Calculated properties

Q: What does r2SCAN+D3(BJ) give for Cs2SiF6 in Fm-3m?
A: The average volume per atom is 19.1 Å³/atom.
As measured, it has a volume of 19.52 Å³/atom (diffraction).

Q: What does PBE give for antifluorite dilithium selenide (+1% equibiaxial strain in (110))?
A: The crystallographic density D$_x$ is 2.805 g/cm³, the nearest-neighbor distance averaged over all atoms is 2.604 Å, the min. Se–1NN distance is 2.604 Å, the longest Se bond length in the first coordination shell is 2.623 Å and the lattice strain Δd/d$_0$ of the (110) planes is -0.449 %.
As measured, unstrained Li2Se (Fm-3m) has a density of 2.91 g/cm³.